{"compound": "Cu2NiSiO5", "space_group": "#12", "method": "r²SCAN+U and HSE06", "frequency of the highest polar LO mode [1/cm]": 1017}
{"compound": "BaLaAgTe3", "space_group": "#11", "method": "r²SCAN+rVV10 and r²SCAN", "mean LO phonon frequency ω_LO [meV]": 18}
{"compound": "BaB2S4", "space_group": "P21/c", "system": "at 600 K", "method": "DFT (r2SCAN)", "frequency ω at which the normalized cumulative κ_L reaches 50% [1/cm]": 42, "frequency ω at which the normalized cumulative κ_L reaches 90% [1/cm]": 303}
{"compound": "Sc2Ni2In", "space_group": "#127", "method": "DFT (r2SCAN)", "ħω_ph at 50% of cumulative ρ(77 K) [meV]": 14}
{"compound": "CsZn2(BO3)Cl2", "space_group": "#155", "method": "DFT (r2SCAN)", "powder SHG coefficient [pm/V]": 0.42, "maximum second-order NLO coefficient d for co-polarized fundamental and SH waves [pm/V]": 0.60, "Miller's delta [pm/V]": 0.145}
{"compound": "Ba2ZnV2O8", "space_group": "#14", "method": "DFT (r2SCAN)", "ε_s": 10.9}
{"compound": "SrMg2N2", "space_group": "#164", "method": "DFT (r2SCAN)", "strongest infrared line wavenumber [1/cm]": 428, "intensity of the strongest IR band [km/mol]": 2564, "sum of IR intensities [km/mol]": 4388, "frequency of the highest polar LO mode [1/cm]": 604}
{"compound": "ZnWO4", "space_group": "#13", "measured": "linear thermal expansion coefficient = 8 10⁻⁶/K (powder, along a, 300 K, synchrotron and neutron diffraction)", "method": "DFT (r2SCAN)", "mean linear CTE at 300 K [ppm/°C]": 8.7, "average linear CTE (300–1000 K) [ppm/°C]": 9.9, "full-QHA average linear expansion coefficient α at 300 K [ppm/°C]": 9.4, "average Gruneisen parameter at 300 K": 1.42, "thermal pressure coefficient γ_V at 300 K [MPa/K]": 4.0, "zero-point lattice expansion ΔV/V [% of volume]": 0.64}
{"compound": "Cu3V2O8", "space_group": "#14", "method": "PBEsol+U", "electronic dielectric constant": 5.58, "ionic permittivity": 5.62, "refractive index": 2.36, "linear birefringence": 0.300, "R (below E_g)": 0.164, "electronic polarizability volume [Å³ per formula unit]": 21.5}
{"compound": "YBi(AsO4)2", "space_group": "#119", "method": "DFT (r2SCAN)", "E_form [eV per atom]": -2.01}
{"compound": "AlSiP", "space_group": "#156", "system": "600 K", "method": "DFT (r2SCAN)", "cubic force at classical thermal amplitudes (% of harmonic)": 21, "100 × τ_4ph⁻¹/τ_total⁻¹ for heat-carrying modes": 15, "100 × κ_C/(κ_P + κ_C)": 1}
{"compound": "ordered Sc0.25Ga0.75N", "space_group": "#8", "system": "conduction-band electrons", "method": "r²SCAN + SOC", "600 K Seebeck coefficient when doped to 1e+18 carriers per cubic centimeter [uV/K]": -391, "600 K Seebeck coefficient when doped to 1e+19 carriers per cubic centimeter [uV/K]": -202, "600 K Seebeck coefficient when doped to 1e+20 carriers per cubic centimeter [uV/K]": -66}
{"compound": "ZrV2O6", "space_group": "#8", "method": "r²SCAN+U and HSE06", "remark": "signs depend on the cell's orientation", "piezo coefficient d31 [pC/N]": -7.2, "piezo coefficient d32 [pC/N]": 1.5, "piezo coefficient d33 [pC/N]": 13.6, "piezo coefficient d35 [pC/N]": 17.4}
{"compound": "ordered CuAlTe1.5Se0.5", "space_group": "#5", "method": "r²SCAN+rVV10 and r²SCAN", "second-order elastic constant C11 [GPa]": 101, "second-order elastic constant C12 [GPa]": 50.1, "second-order elastic constant C13 [GPa]": 38.0, "second-order elastic constant C22 [GPa]": 84.7, "second-order elastic constant C23 [GPa]": 50.0, "second-order elastic constant C33 [GPa]": 98.3}
{"compound": "Cu3TaTe3Se", "space_group": "#160", "method": "r²SCAN + SOC", "remark": "The undoped crystal's own electrons and holes change the coefficient by 10 μV/K or more up to 10¹⁸ per cm³ at 900 K, and the second set's often at heavier doping and lower temperature too. Those values hang on the gap, and on giving electrons and holes the same relaxation time. r2SCAN usually makes a gap too narrow. HSE06 gives these bands a gap of 1.60 eV", "σ/τ at zero doping and T = 600 K [×10¹⁸ per Ω m s]": 8.1e-05, "σ/τ at zero doping and T = 900 K [×10¹⁸ per Ω m s]": 0.0062}
{"compound": "beta-K2SO4-type Tl2SeO4", "method": "DFT (r2SCAN)", "wavenumber of the most intense Raman band [1/cm]": 818, "area % of the strongest Raman peak": 36, "Raman scattering efficiency S of the strongest mode [×10⁻⁹ per cm per sr]": 420, "total Raman scattering efficiency [×10⁻⁹ per cm per sr]": 1200, "average electronic dielectric constant": 3.78}